Zn<sub>3</sub>BeS<sub>3</sub>Se (P3m1, no. 156), Se<sub>S</sub><sup>0</sup> defect (site 2 of 3), 32-atom cell, chemical potentials of the pure elements
functional: GGA-PBEsol
formation energy: 0.5 eV

Fe<sub>2</sub>BaP<sub>2</sub>O<sub>8</sub> (P-1, no. 2)
functional: vdW-DF-C09
magnetic moment per atom: 0.6 μB per atom

PbSe (Cmcm, no. 63)
functional: optB88-vdW
remark: doubtful
CBM effective mass: 0.14 m0
lab value: PbSe (NaCl type, Fm-3m): electron mass = 0.3 m_e (300 K, density-of-states)

Rb<sub>2</sub>Cs<sub>2</sub>Cl<sub>3</sub>Br (Pmm2, no. 25), v<sub>Cl</sub><sup>0</sup> defect (next to 2 Br, 4 Cl, 4 Cs and 4 Rb), in-plane biaxial strain of +0.8%, (100)-oriented ({110} in the tetragonal setting), supercell size 32 atoms
functional: HSE06+D3(BJ)
theoretical max. energy gap near E<sub>F</sub>: 4.429 eV
theoretical energy gap between occupied and unoccupied states: 0.588 eV
net μ<sub>spin</sub> per cell: 1 Bohr magnetons
maximum atom-resolved spin moment: 0.010 Bohr magnetons

LiBaTeF(100) surface (P4/nmm, no. 129), film thickness 6.7 Å
functional: SevenNet-l3i5+D3(BJ) (machine-learned potential)
surface energy per unit area: 0.7 J/m²

MoHfN<sub>2</sub> (P-6, no. 174), Zr<sub>Hf</sub> defect (3-fold site), Zr doping level: 16.7%
functional: GGA-PBEsol
mean density of states in a window of roughly ±0.4 eV centred on E<sub>F</sub>: 0.200 states/eV per atom

ordered Ga<sub>0.5</sub>Al<sub>1.5</sub>O<sub>3</sub>(11-20) surface (R-3, no. 148), film thickness 9.7 Å
functional: PBE+D3(BJ)
remark: doubtful: it includes the strain energy of another functional's geometry
surface energy per unit area: 2.1 J/m²

NaGeI3 (P21/m)
functional: DFT-LDA
remark: doubtful: it includes the strain energy of another functional's geometry
formation energy per atom: -0.9 eV atom⁻¹

Sr(001) surface (Im-3m, no. 229), film thickness 7.0 Å
functional: r²SCAN
WF: 2.6 eV
lab value: Sr (Fm-3m): work function = 2.7 eV (photoelectric)

Ni2GeSi (P21)
functional: SevenNet-0 (machine-learned potential)
incompressibility: 158 GPa

Sn2GeTe5Se, sheet
functional: r²SCAN
remark: doubtful
WF: 5.4 eV

face-centered cubic Co(111) surface, film thickness 10.2 Å
functional: PW91
WF: 3.9 eV
lab value: Co (fcc, Fm-3m): work function = 5 eV

ordered Mg<sub>0.25</sub>Zn<sub>0.75</sub>O (Pm-3m, no. 221)
functional: r²SCAN
ΔE<sub>mix</sub> vs. Fm-3m MgO and Fm-3m ZnO: -3.531 meV/atom

CuPt-ordered Ga<sub>0.5</sub>Al<sub>0.5</sub>As(11-20) surface, film thickness 10.1 Å
functional: HSE06@PBE
theoretical E<sub>g</sub>^dir: 1.781 eV

Al<sub>2</sub>GaInN<sub>4</sub> (I-4, no. 82)
functional: r²SCAN
V/N: 12 Å³/atom

ordered Cd<sub>0.5</sub>Zn<sub>0.5</sub>O (P3m1, no. 156), Fe<sub>Zn</sub> defect, -0.75% biaxial strain in the (0001) plane (indexed on the ordered cell), 1 in 9
functional: GGA-PBEsol
lattice parameter along the a axis: 3.354 Å
unit-cell parameter c: 5.695 Å
doped-site bond distance d<sub>avg</sub>, averaged over the 4 nearest neighbours: 1.917 Å
relative change in volume per atom: 0.312 %

Sb2Se2Te (R3m), sheet, 3 layers
functional: DFT-LDA
cleaving energy: 0.4 J/m²

CaCN<sub>2</sub>(11-20) surface (R-3m, no. 166), film thickness 3.7 Å
functional: HSE06@PBE
electron affinity χ: 1.6 eV

Nb<sub>3</sub>TiC<sub>2</sub>N<sub>2</sub>(11-20) surface (P-6m2, no. 187), film thickness 4.6 Å
functional: GGA-PBE
average nearest-neighbor distance: 2.023 Å
slab thickness between the outermost nuclei: 3.080 Å
minimum distance between any two atoms: 1.930 Å

B1 MgO(001) surface, film thickness 12.6 Å
functional: HSEsol
valence band maximum below the vacuum level: 6.2 eV
lab value: MgO (Fm-3m): ionisation energy = 6.7 eV (MIES)

ordered Hg<sub>0.5</sub>Cd<sub>0.5</sub>Te (P-4m2, no. 115)
functional: PET-OMat-S (machine-learned potential)
c<sub>44</sub>: 19.36 GPa
VRH Poisson's ratio: 0.320
speed of sound (longitudinal, polycrystalline): 2.814 km/s
transverse sound velocity v<sub>t</sub> of the polycrystalline aggregate: 1.447 km/s
Θ<sub>D</sub> (elastic): 145.2 K

CoFeCr<sub>4</sub>B<sub>4</sub> (P4/m, no. 83)
functional: GGA-PBEsol
mean density of states in a window of roughly ±0.4 eV centred on E<sub>F</sub>: 0.888 states/eV per atom
degree of spin polarisation around E<sub>F</sub>: -7.74 %
maximum atom-resolved spin moment: 1.548 Bohr magnetons

Al<sub>2</sub>InBSb<sub>4</sub> (R3m, no. 160), Be<sub>B</sub> defect, substituted fraction x = 1/4
functional: DFT-LDA
lattice parameter along the a axis: 4.210 Å
unit-cell parameter c: 42.20 Å
doped-site bond distance d<sub>avg</sub>, averaged over the 4 nearest neighbours: 2.526 Å
relative change in volume per atom: 0.317 %

Ta2NbC3 (P-3m1), neutral Nb-on-Ta antisite, 24-atom cell, from the pure elements
functional: PET-OMAD-S (machine-learned potential)
formation energy: 0.1 eV

fcc Ir (Fm-3m)
functional: GGA-PBEsol
mean density of states in a window of roughly ±0.2 eV centred on E<sub>F</sub>: 0.910 states/eV per atom
average electron speed at the Fermi level: 7.917 10⁵ m/s

orthorhombic tridymite (SiO<sub>2</sub>) (C222<sub>1</sub>, no. 20), (110) facet, film thickness 4.4 Å
functional: GGA-PBE
valence band maximum below the vacuum level: 8.1 eV
lab value: SiO2 (amorphous): ionisation energy = 9.4 eV

AlV<sub>2</sub>C MAX phase, P<sub>C</sub> defect, substituted fraction x = 1/8
functional: r²SCAN+D3(BJ)-ATM
mean density of states in a window of roughly ±0.4 eV centred on E<sub>F</sub>: 0.579 states/eV per atom

chalcopyrite CuInSe2 (I-42d)
functional: GGA-PBE
V/N: 25 Å³/atom
lab value: volume = 24.29 Å³/atom (diffraction)

AlInCdO<sub>4</sub> (R3m, no. 160)
functional: MACE-MPA-0 (machine-learned potential)
formation energy per atom: -2.0 eV atom⁻¹

TiCoNiSi6 (I4mm), (100) surface, 7.3 Å film
functional: r²SCAN+rVV10
remark: doubtful: it includes the strain energy of another functional's geometry
surface energy per unit area: 1.8 J/m²

ordered Sr<sub>0.5</sub>Ca<sub>0.5</sub> (P4/mmm, no. 123), v<sub>Sr</sub><sup>0</sup> defect, Sr-rich environment, 32 atoms per supercell
functional: r²SCAN
formation energy: 1.2 eV

PdPtSi<sub>2</sub>(010) surface (Pmc2<sub>1</sub>, no. 26), film thickness 6.0 Å
functional: r²SCAN
WF: 4.9 eV